## HfV2N (P4/nmm, no. 129)
r2SCAN-L results
atomic volume: 13 Å^3/atom

## Ni9GeSb2 (P4/mmm, no. 123), -2% axial strain in the [001] direction
hybrid DFT (HSE06) results
atomic volume: 12 Å^3/atom

## InGaS3 (R3m, no. 160)
HSE06+D3 results
atomic volume: 21 Å^3/atom

## Co2AuAl4 (Imm2, no. 44)
hybrid DFT (HSE06) results
atomic volume: 14 Å^3/atom

## CoPSiO (Pmc21)
DFT-PBEsol results
atomic volume: 14 Å^3/atom

## moganite (SiO2) (C2/c)
DFT-PBEsol results
atomic volume: 13 Å^3/atom
measured: volume 12.67 Å³/atom (298 K, diffraction)

## PbSnGePAs (P1, no. 1)
PET-MAD-S 1.6 (machine-learned potential) results
atomic volume: 27 Å^3/atom

## V5Ir (Cmmm, no. 65), under an applied pressure of 6 GPa
PET-OMat-S (machine-learned potential) results
atomic volume: 13 Å^3/atom